DFT results

With DFT-PBEsol, we obtain for Hf substituting for Sb in a sheet of GeBiSbTe4 (1 in 4) (remark: doubtful) an E_vac − EF of 4.6 eV.
Calculations on the orthorhombic PbF2 (001) surface (11.7 Å film) with RPBE yield a theoretical min. direct gap of 4.572 eV. In experiments on bulk PbF2 (Fm-3m), the band gap is 5.84 eV (298 K, reflectance).
With DFT-r2SCAN, we obtain for D03 NiFe3 a polycrystalline longitudinal sound velocity of 6.140 km s⁻¹, a vt (polycrystal) of 3.340 km s⁻¹ and a θD from elastic constants of 490.3 K.
With r2SCAN+D3(BJ), we obtain for Te5Se (C2, monoclinic) a theoretical density of 6.023 g/cc, an avg. NN distance rNN of 2.738 angstrom, a length of lattice vector a of 13.78 angstrom, a lattice parameter b of 4.488 angstrom, a c of 7.628 angstrom and a lattice parameter β (conventional cell) of 123.0 degrees.
With DFT-PBEsol, we obtain for the baddeleyite-type HfO2 (001) surface (10.4 Å film) an E_vac − E_VBM of 7.1 eV.
With RPBE, we obtain for a sheet of ZrHf2S6 an E_vac − E_VBM of 6.3 eV.
Calculations on CeTh2O6 (Immm, orthorhombic) with DFT-PBEsol yield a volume per atom of 14 Å³ per atom.
Calculations on a (11-20) film of GaP (about 8 Å thick, with Sb for the outermost P) with PBE+D3 yield an E_vac − E_VBM of 4.8 eV.
Calculations on P substituting for As in In3AsSb2 (P-3m1) (1 in 4) with DFT-PBEsol yield an energy of substitution of 0.1 eV.
With DFT-PBEsol, we obtain for the (11-20) surface of SrSi2 (P-3m1) (7.9 Å film) (remark: doubtful) a density of states within about 0.2 eV of the Fermi energy of 0.338 states/eV per atom.
With DFT-PBEsol, we obtain for the neutral V(Zr) defect (site 2 of 2) in WZr4C5 (R-3m, rhombohedral) (30-atom cell) a mean radial displacement of the defect's first coordination shell (positive outward) of 0.117 angstrom and a maximum host-atom displacement Δr_max of 0.121 angstrom.
Calculations on the TlMo3Te3 (0001) surface (P63/m, hexagonal) (4.6 Å film) with MACE-MPA-0 (machine-learned potential) yield a surface formation energy of 0.6 J/m^2.